When LaTiAl2O6 (space group P4/mmm) is calculated with MACE-MPA-0 (machine-learned potential), the VRH shear modulus G is 107.3 GPa, the modulus of elasticity (Hill average) is 271.2 GPa, the elastic constant C11 is 342.2 GPa, the elastic constant C12 is 139.5 GPa, the elastic constant C13 is 110.0 GPa and the elastic constant C33 is 323.6 GPa.
When a 2D slab of Sb2Se2Te is calculated with GLLB-SC, the effective mass of electrons is 0.14 m0.
Measurements on unstrained LaSb5O12 (R-3m) find a = 7.271, c = 16.467 Å (single crystal, 295 K, single-crystal XRD). We ran GGA-PBEsol on LaSb5O12 (space group R-3m) (+1% biaxial strain in the (0001) plane) and found that its a is 7.382 angstrom, its c is 16.36 angstrom, its mass density is 6.065 g cm⁻³, its ⟨dNN⟩ is 2.031 angstrom, its shortest bond length from O to its first coordination sphere is 1.986 angstrom and its longest O bond length in the first coordination shell is 2.001 angstrom.
When Pt7FeNi8 (space group Fmmm) is calculated with GGA-PBE, the electronic density of states near the Fermi level (within about 0.4 eV) is 1.304 states/eV per atom, the spin polarization near the Fermi level is -41.77 % and the largest single-site spin moment (m_max) is 3.078 μB.
As measured, AlAs (F-43m) has a volume of 22.67 Å³/atom (diffraction). We ran LAK on wurtzite AlAs (space group P6_3mc) and found that its mean atomic volume is 24 Å^3/atom.
We ran vdW-DF on CuAu-ordered GaAlN2 (space group P-4m2) (-1% biaxial strain in the (001) plane) and found that its mean atomic volume is 11 Å^3/atom.
When RhSi (space group P2_1/c) (-0.75% biaxial strain in the (001) plane) is calculated with GGA-PBE, the calculated bandgap energy is 0.0 eV.
We ran r²SCAN on alpha-Zr (space group P63/mmc) (+3% biaxial strain in the (10-10) plane) and found that its electronic density of states near the Fermi level (within about 0.2 eV) is 0.945 states/eV per atom and its average in-plane stress (tensile positive) is 5.064 GPa.
When NbSiC2 (space group P3m1) is calculated with MACE-MPA-0 (machine-learned potential) (remark: without LO-TO splitting), the maximum zone-center phonon frequency (no LO-TO splitting) is 680 1/cm.
When BiSb3SeTe5 (space group Cm) is calculated with r²SCAN+D3(BJ)-ATM, the calculated min. direct gap is 0.550 eV.
When LaBi2O4Cl (space group P4/mmm) is calculated with PBEsol+D3(BJ), the lowest zone-centre optic mode frequency (negative when imaginary) is 54.70 1/cm.
We ran PET-OMat-S+D3(BJ) (machine-learned potential) on TiVO3 (space group R3c) (-2.4% biaxial strain in the (11-20) plane) and found that its E_strain is 10.03 meV/atom and its average in-plane stress (tensile positive) is -6.461 GPa.
We ran PET-OMat-S (machine-learned potential) on Ga5AlP6 (space group Pm) and found that its enthalpy of formation is -0.5 eV per atom.
When Pb2ZrSnO6 (space group Pmm2) is calculated with mBJ, the hole effective mass mh* harmonically averaged over directions is 1.058 m0.
We ran GGA-PBEsol on GeSiCSn (space group R3m) (+2% uniaxial strain along [0001]) and found that its mean lateral strain ε_lat is -0.290 %.
Measurements on ZnGeN2 (Pna21) find a band gap of 3.3 eV (approximate value). We ran HSE06+D3(BJ) on beta-NaFeO2-type ZnGeN2 and found that its calculated min. direct gap is 2.952 eV.
We ran rVV10 on ordered BaSn0.5Ge0.5F4 (space group P4mm) and found that its enthalpy of formation is -3.2 eV per atom.
When a 2D slab of GeSSe (-1.6% biaxial strain in its plane) is calculated with HSE06 (remark: doubtful: the step to a band edge, which was taken from another method's bands, may not hold here), the valence band maximum below the vacuum level is 5.7 eV.
When NdRh3C (space group Pm-3m) (-1.5% biaxial strain in the (001) plane) is calculated with r²SCAN, the mean atomic volume is 15 Å^3/atom.
When a sheet of Mo2SSe3 (+4% uniaxial strain along a shortest lattice vector, other dimensions held) is calculated with HSE06 (remark: doubtful), the valence band maximum below the vacuum level is 5.8 eV.
We ran PBE+D3(BJ) on CuInF4 (space group C2/m) (-0.8% biaxial strain in the (001) plane) (remark: doubtful; without LO-TO splitting) and found that its maximum zone-center phonon frequency (no LO-TO splitting) is 417 1/cm.
When W2MoN3 (space group P-6m2) is calculated with GGA-PBEsol, the B0 is 385 GPa.
We ran PET-OMat-S (machine-learned potential) on Fe2CoNi (space group I-4m2) and found that its mean atomic volume is 11 Å^3/atom.
We ran GGA-PBEsol on HfTa3Si4 (space group Pmmn) and found that its enthalpy of formation is -0.4 eV per atom.
When ordered Sn0.375Ge0.625 (space group Pm) is calculated with PET-OMat-S (machine-learned potential), the mean atomic volume is 29 Å^3/atom.
We ran GFN1-xTB (tight binding) on ordered AlP0.25As0.5Sb0.25 (space group R3m) and found that its mean atomic volume is 22 Å^3/atom.
We ran GGA-PBE on KAg2NbS4 (space group I-42m) (remark: without LO-TO splitting) and found that its maximum zone-center phonon frequency (no LO-TO splitting) is 401 1/cm.
We ran CHGNet 0.3.0 (machine-learned potential) on β-Cu2P2O7 (+1% biaxial strain in the (100) plane) (remark: not the ground state) and found that its E_strain is 0.297 meV/atom and its average in-plane stress (tensile positive) is 0.660 GPa.
When CdZnPbGeO6 (space group R3) is calculated with MACE-MPA-0 (machine-learned potential), the enthalpy of formation is -1.4 eV per atom.
When Hf2Ti3NbN6 (space group C2/m) (+2% biaxial strain in the (001) plane) is calculated with r²SCAN, the electronic density of states near the Fermi level (within about 0.4 eV) is 0.423 states/eV per atom, the E_strain is 15.07 meV/atom and the average in-plane stress (tensile positive) is 11.44 GPa.
When SnWSe4 (space group P2/m) is calculated with r²SCAN, the electronic density of states near the Fermi level (within about 0.2 eV) is 0.335 states/eV per atom.
When CoPtPAs (space group Pmm2) is calculated with GGA-PBEsol, the enthalpy of formation is -0.3 eV per atom.